First-principles data

LiTcO4 (lithium pertechnetate) (I-4, #82) by r²SCAN+rVV10 => calculated E_gap 4.15 eV
Rb2AgVS4 (Fddd, #70) by an optimally tuned hybrid with spin-orbit coupling => calculated E_gap 3.17 eV
chalcopyrite CGSe by DFT-HSE06 => calculated E_gap 1.35 eV [observed: band gap 1.68 eV (chalcopyrite)]
Ca5Y3Se8 (R-3m) by r²SCAN+rVV10 => calculated E_gap 0.00 eV
AgCuZnGeTe4 (I-4, #82) by r²SCAN+rVV10 => calculated E_gap 0.43 eV
Cd3TeS2 (Fdd2, #43) by GW (G0W0@r²SCAN) => calculated E_gap 1.86 eV
S2Br2 (sulfur monobromide) (Aea2, #41) by DD-r²SCANH with spin-orbit coupling => calculated E_gap 3.66 eV
Ba3Si6O12N2 (P-3, #147) by DFT-HSE06 => calculated E_gap 6.40 eV [observed: optical gap 5.25 eV (powder, Tauc plot with exponent 1/2, diffuse reflectance)]
Sr3Zr2O7 (Cmcm, #63) by G0W0 with spin-orbit coupling => calculated E_gap 5.74 eV
PbSb2O6-type calcium metaantimonate by GW (G0W0@r²SCAN) => calculated E_gap 5.59 eV [observed: band gap 5.0 eV (powder, optical)]
Y4ZrN5 (I4/m, #87) by DFT-r2SCAN => calculated E_gap 0.00 eV
normal spinel cobalt gallate by DFT-HSE06 => calculated E_gap 3.58 eV [observed: optical gap 3.55 eV (spinel, single crystal, ellipsometry)]
RaBa3N2F2 (Cm, #8) by DFT-r2SCAN => calculated E_gap 1.20 eV
Ca4Sb2Te (I-42d, #122) by DFT-HSE06 => calculated E_gap 1.87 eV
CsAlO2 (caesium aluminate) (Fd-3m, #227) by DFT-HSE06 => calculated E_gap 6.14 eV
MnPt2Se6 (P-31m, #162) by DFT-HSE06 => calculated E_gap 0.46 eV
Ag2CdSnTe3S (P1, #1) by DFT-HSE06 => calculated E_gap 0.90 eV
Sr4NiRe2O12 (R-3m) by DFT-HSE06 => calculated E_gap 3.07 eV
AlNb3O9 (C2/c, #15) by GW (G0W0@HSE06) => calculated E_gap 6.23 eV
Ti5Ni3 (P4/mmm) by r²SCAN+rVV10 => calculated E_gap 0.00 eV
SrCaLa3AlO8 (Amm2) by DFT-HSE06 => calculated E_gap 4.29 eV
SrGeSe2 (Cc, #9) by r²SCAN+rVV10 => calculated E_gap 1.72 eV
A15 triniobium germanide (Pm-3n, #223) by DFT-r2SCAN => calculated E_gap 0.00 eV [observed: band gap 0 eV (A15, a metal, no gap)]
BaMgF4 (barium magnesium tetrafluoride) (Cmc21, #36) by DFT-HSE06 => calculated E_gap 9.31 eV [observed: optical gap 9.5 eV (absorption onset from transmission and excitation spectra)]